Crystal, Symmetry, Case, measured, Method, Remark, Result
(001)-oriented Ir1 Zr3 surface, No. 121, -, -, r²SCAN, -, work function 3.2 eV
defect chalcopyrite HgGa2S4, I-4, -, -, the RPA on formation and cohesion (on r2SCAN's orbitals), -, RPA atomization energy per atom 3.10 eV/atom; E_f (RPA) -0.70 eV/atom
Al1 Pu3, No. 221, -, -, r²SCAN, -, site magnetic moment (max.) 5.37 Bohr magnetons; net magnetization 2.04 T; magnitude of the spin polarisation P at the Fermi energy 9 %; E(lowest non-FM order) − E(FM) 104 meV per magnetic atom
O5 P1 Sn1 V1, No. 2, -, -, r2SCAN+U, -, K0 81 GPa
Si2BP, I-42d, (100) surface, -, r²SCAN, -, surface energy γ 1.7 J m⁻²
strontium nickel tungstate, No. 14, -, Sr2NiWO6 (I4/m): volume 12.22 Å³/atom (diffraction), r²SCAN, -, mean atomic volume 12 Å³/atom
Al2 Co3 Sn2, No. 71, -, -, "PBEsol+DMFT at 600 K with a fixed double counting, paramagnetic", -, energy gap from paramagnetic DMFT 0.0 eV; mass enhancement m*/m from DFT+DMFT 1.56; electronic specific heat coefficient γ per formula unit from dynamical mean-field theory 19.9 mJ/(mol K²); maximum root-mean-square z component of the instantaneous local moment in DMFT 1.35 Bohr magnetons; largest screened local moment along one axis from paramagnetic DMFT 0.28 Bohr magnetons
(111)-oriented F6 In1 Li1 Tl2 surface, No. 225, -, -, r²SCAN, perhaps lowered by a distortion, surface energy γ 0.6 J m⁻²
(0001)-oriented beryllium silicate surface, No. 148, -, -, r2SCAN+rVV10, -, surface energy γ 1.6 J m⁻²
gamma-eucryptite (LiAlSiO4), No. 7, -, -, "diffusion Monte Carlo on cohesion (with LDA's fixed nodes, against r2SCAN)", -, DMC correction to the cohesive energy 0.02 eV/atom
(100)-oriented Gd2S3-type scandium(III) oxide surface, -, -, -, r²SCAN, -, IP 6.9 eV
C3 V1 Zr2, No. 71, -, -, r²SCAN, -, K0 246 GPa
Fe1 La2 Li1 O6, No. 148, -, -, r2SCAN+U, -, K0 128 GPa
Sr2CuNiN2, Pmmm, "double counting: fixed, bands: pbesol, kelvin: 600", -, PBEsol+DMFT at 600 K with a fixed double counting, -, magnetic-ion contribution to the states at the poorer edge of the DMFT gap (0 if there is no gap or a wide band sets it) 0.00 %
arsenic(III) selenide, No. 12, -, "As2Se3 (amorphous): shear modulus 8 GPa; As2Se3 (amorphous, glass): Young's modulus 18.3 GPa", r2SCAN+rVV10, -, modulus of rigidity 20 GPa; Young's modulus 49 GPa
β-platinum(IV) oxide, -, -, -, HSE, -, calculated min. direct gap 2.19 eV
tellurium dibromide, No. 1, -, -, rev-vdW-DF2, -, total magnetic moment per atom 0.0 Bohr magnetons per atom
Hf2 N4 Zr1, No. 62, -, -, HSE, -, calculated min. direct gap 0.54 eV
Rh1 Sn4, No. 142, -, -, r²SCAN, -, mean atomic volume 23 Å³/atom
Hf1 N4 Sc4, No. 166, -, -, r²SCAN, -, modulus of rigidity 96 GPa; Young's modulus 240 GPa
LuFeO3, P63cm, -, "LuFeO3 (Pnma): density 8.46 g/cm³ (single crystal, X-ray density, X-ray diffraction)", r²SCAN, -, volumetric mass density 7.74 g/cm³; energy above the lowest-energy combination of other phases -9 meV per atom; cohesive energy per atom 6.29 eV/atom
(11-22)-oriented O6 Sn1 V2 surface, No. 162, -, -, r²SCAN, -, work function 5.4 eV
Au1 Ga1 O2, No. 166, -, -, the RPA on a second structure type (on r2SCAN's orbitals), -, ΔE_RPA(chalcopyrite) 329 meV per atom; absolute energy difference with respect to the chalcopyrite polymorph in the random-phase approximation 329 meV per atom
Fe1 Ni3 S4, No. 12, -, -, r²SCAN, -, total magnetic moment per atom 0.2 Bohr magnetons per atom